{"compound": "HfNI", "space_group": "P4/nmm, no. 129", "method": "rev-vdW-DF2+SOC", "calculated E_gap [eV]": 1.5}
{"compound": "K2MgCl2I2", "space_group": "I4/mmm, no. 139", "method": "r2SCAN", "formation energy from the elements [eV/atom]": -1.9}
{"compound": "H4GeNCl3", "space_group": "R3, no. 146", "system": "keeping the H4SnNCl3 lattice", "method": "r2SCAN+rVV10", "G_Hill [GPa]": 4.51, "modulus of elasticity (Hill average) [GPa]": 10.97, "C11 [GPa]": 14.60, "C12 [GPa]": 5.61, "C13 [GPa]": 3.74}
{"compound": "B1 InP", "system": "under uniaxial strain of +0.8% in the [110] direction", "method": "LDA", "volume [Å^3/atom]": 20, "measured": "unstrained InP (F-43m): volume 25.41 Å³/atom (diffraction)"}
{"compound": "In2GaTeSe2", "space_group": "Cm, no. 8", "system": "-3% strain along the [100] axis, no transverse cell relaxation", "method": "r2SCAN+D3(BJ)", "E(ε) − E(0) [meV atom⁻¹]": 6.566, "axial stress under uniaxial loading (tensile positive) [GPa]": -2.318}
{"compound": "ordered EuRhAl4Si0.5Ge1.5", "space_group": "I4mm, no. 107", "system": "at 4 GPa", "method": "PBEsol", "ΔV/V_0 [%]": -3.798}
{"compound": "Pt2AlSi", "space_group": "P21/m, no. 11", "method": "PBEsol", "formation energy from the elements [eV/atom]": -0.9}
{"compound": "TaRu4Al3", "space_group": "P4/mmm, no. 123", "method": "HISS", "calculated E_gap [eV]": 0.0}